DFT results

Compound; Symmetry; Case; Functional; Result; experiment
1T-HfSe2; -; applied [1-100]–[11-20] shear of +5.4%; rev-vdW-DF2; calculated smallest direct gap 1.076 eV; unstrained HfSe2 (1T, P-3m1): smallest direct gap = 2.02 eV (reflectivity)
MgLaPt2Zn2; P-3m1; -; PBEsol; volume 18.8 Å³/atom; -
V2Au; C2/m; uniaxial strain ε = -1.6% along [001]; r2SCAN; volume 14.6 Å³/atom; -
ZrSe2I2; C2/m; -; r²SCAN+D3(BJ)-ATM; volume 33.1 Å³/atom; -
NaGeO6I; P312; (0001) biaxial strain, ε = -2%; sX-LDA; volume 11.2 Å³/atom; -
Ca2SnS3; P-3m1; -; PBEsol; formation energy -1.61 eV/atom; -
Cu2MoBr6; R-3; biaxially strained by +2.4% in the (0001) plane, cell otherwise fixed; r2SCAN; magnetic moment 0.22 μB/atom; -
Li2CdZnP2; R3m; -; RPA@r²SCAN; formation energy -0.59 eV/atom; -
AgIn2Sn; Cm; -; HISS; mean Fermi velocity 9.862 10⁵ m/s; -
B2PAs; I-42d; uniaxial strain ε = -4.5% along [110]; r2SCAN; volume 12.2 Å³/atom; -
KH; P63/mmc; -; r2SCAN; "density 1.487 g/cm³; mean distance to the nearest neighbour 2.822 Å; lattice constant a 3.891 Å; lattice constant c 6.832 Å; mean distance from the K site to its 6 nearest neighbours 2.822 Å"; KH (B1, Fm-3m): density = 1.43 g/cm³
Mg3BiI3; Pm; -; r2SCAN; formation energy -0.92 eV/atom; -
CdHg3SSe2Te; Cm; -; r2SCAN; calculated band gap 0.00 eV; -
Cs5AgO2Te; P4/mmm; -; PBEsol; "elastic constant C44 5.41 GPa; Poisson's ratio (Hill average) 0.328; longitudinal speed of sound in a polycrystal 2.569 km/s; transverse speed of sound in a polycrystal 1.301 km/s; elastic Debye temperature 129.6 K"; -
WRh2Al; I4/mmm; -; MACE-MPA-0 (machine-learned potential); lowest optical phonon at the zone centre (negative if imaginary) 60.05 cm⁻¹; -
TaMo4W; Amm2; -; EAM (force field); volume 16.0 Å³/atom; -